Computed values

| Formula | Space group | Case | Functional | Volume [Å³/atom] | experiment |
|---|---|---|---|---|---|
| VO | Pmmn | - | r²SCANh | 9.8 | VO (Fm-3m): volume = 8.57 Å³/atom (diffraction) |
| Sr2AsCl | C2/c, #15 | - | r2SCAN | 31.1 | - |
| Li2MgIr2 | I4/mmm | - | r²SCAN+rVV10 | 14.9 | - |
| K2NiH5 | P4/mmm, #123 | - | r²SCAN+rVV10 | 14.0 | - |
| Rb2Lu2HfO6 | Cm, #8 | - | r²SCAN+rVV10 | 16.9 | - |
| Y4B5C4 | Immm | - | r2SCAN | 12.5 | - |
| Sb2Se3 | P63mc, #186 | - | r²SCAN+rVV10 | 35.7 | Sb2Se3 (Pnma): volume = 26.92 Å³/atom (diffraction) |
| Ag2PbBr4 | I4/mmm, #139 | no spin | r2SCAN | 29.2 | - |
| NaCu2S2 | Pnnm, #58 | - | rev-vdW-DF2 | 18.2 | - |
| fergusonite LaNbO4 | - | - | r2SCAN | 14.0 | volume = 13.85 Å³/atom (diffraction) |
| As4Te3S3 | P21 | - | r2SCAN | 29.1 | - |
| Ni2PtGe | I4/mcm, #140 | - | r2SCAN | 12.6 | - |
| NaAlP2O7 | P21/c, #14 | - | r²SCAN+rVV10 | 11.5 | volume = 10.93 Å³/atom (diffraction) |
| Bi2SnTe2 | R-3m, #166 | - | r2SCAN | 33.5 | - |
| HgAs2O6 | P-31m, #162 | - | r2SCAN | 11.5 | volume = 11.28 Å³/atom (293 K, diffraction) |
| PbPtF8 | P-1, #2 | - | r²SCAN+rVV10 | 12.9 | - |